Calculated properties

According to MACE-MPA-0 (machine-learned potential), V5ReRu4 (P4/mmm) has a K_0 of 232 GPa.
According to optB86b-vdW, Ga2Al5P4Bi3 (R3m) has an average DOS within approximately ±0.4 eV of the Fermi level of 0.127 states/eV per atom.
At the SG4 level, RhNiCo2W2 (C2) (under biaxial strain of -0.8% in the (001) plane) shows an average DOS within approximately ±0.2 eV of the Fermi level of 1.052 states/eV per atom.
According to HSE06 hybrid DFT, Rh2BaS6 (P-31m) has a theoretical band gap of 0.00 eV.
According to HSE06 hybrid DFT, Pb5SnS3TeSe2 (Cm) has a theoretical direct gap E_g,dir of 0.840 eV.
At the DFT-LDA level, Cu3Y3CdMg2 (Amm2) (under biaxial strain of -1.5% in the (001) plane) shows an average DOS within approximately ±0.2 eV of the Fermi level of 0.807 states/eV per atom.
At the SevenNet-0 (machine-learned potential) level, Sn4PdRhBa2 (Amm2) (under biaxial strain of -1.5% in the (100) plane) (remark: doubtful: it relaxed to a cell whose proportions differ from the given one's by over 8%) shows an atomic volume of 27.4 Å³/atom.
At the PBEsol+D3 level, Ca2ZnAsSb (Cmc21) shows a hole eff. mass (directional harmonic avg.) of 0.190 m0.
According to CAM-B3LYP, WLiAgO4 (C2) (C2 atomic arrangement) (remark: doubtful) has a theoretical band gap of 3.91 eV.
At the PET-OMat-S (machine-learned potential) level, SnFe7 (I4/mmm) (under uniaxial strain of -3% in the [001] direction) shows an atomic volume of 12.6 Å³/atom.
At the WC level, ordered HfSn0.5Ge0.5O4 (I-4m2) (+2.25% [110]/[001] shear strain) shows a theoretical band gap of 3.17 eV.
According to HSEsol, Mo2W3Ni (Amm2) (at 8 GPa) has an average DOS within approximately ±0.2 eV of the Fermi level of 0.689 states/eV per atom.
At the rev-vdW-DF2 level, Pt2SnSe6 (C2/m) (under uniaxial strain of +0.5% in the [010] direction) (remark: doubtful: the gap is so narrow that the bands may be inverted) shows a CBM effective mass of 0.38 m0.
According to r2SCAN+rVV10, ordered Mo0.5W0.5Co2Ni (Cmmm) has an average DOS within approximately ±0.2 eV of the Fermi level of 1.070 states/eV per atom.
According to r2SCAN meta-GGA, Al4CuRu (C2/m) (under uniaxial strain of -1.5% in the [100] direction) has an average DOS within approximately ±0.2 eV of the Fermi level of 0.194 states/eV per atom, a strain energy of 2.359 meV/atom and an applied uniaxial stress (σ > 0 for tension) of -3.429 GPa.
According to HSE06 hybrid DFT, LaZn2Si2 (P4/mmm) (lattice parameters set to Mg2LaSi2 values) has a theoretical band gap of 0.00 eV.
At the DFT (PBEsol) level, a two-dimensional crystal of GeSeTe (remark: without LO-TO splitting) shows a maximum zone-center phonon frequency (no LO-TO splitting) of 251 cm⁻¹.
At the DFT (PBEsol) level, Ni2Fe3 (P4/mmm) shows a net magnetic moment μ of 1.69 μB per atom. Experiment gives Fe0.6Ni0.4 (alloy, Fm-3m) a saturation moment per atom of 1.8 μB (experimental value quoted from Swartzendruber et al.).
According to DFT (PBEsol), zinc-blende IrN (remark: doubtful: two programs disagree under PBEsol) has a refractive index at a wavelength of 589 nm of 2.670, an extinction coefficient at 589 nm of 4.499, a refractive index at a wavelength of 193 nm of 1.100 and an extinction coefficient at 193 nm of 1.376.
At the DFT (PBEsol) level, ordered Cd0.5Hg0.5S0.25Te0.75 (P3m1) shows a K_0 of 44 GPa.
At the DFT (PBEsol) level, Nb11Ta (Immm) (under biaxial strain of -0.5% in the (010) plane) shows an atomic volume of 17.4 Å³/atom.
At the DFT (PBEsol) level, AlSc6InN8 (C2/m) shows an E_f of -1.65 eV per atom.
At the rVV10 level, C12H4N4S3 (Pna2_1) (pressure: 1.5 GPa) (remark: without LO-TO splitting) shows a maximum zone-center phonon frequency (no LO-TO splitting) of 3154 cm⁻¹.
According to rSCAN, Sr2Pd4As3Pb (P-4m2) (-0.75% biaxial strain in the (110) plane) has an average DOS within approximately ±0.2 eV of the Fermi level of 0.536 states/eV per atom.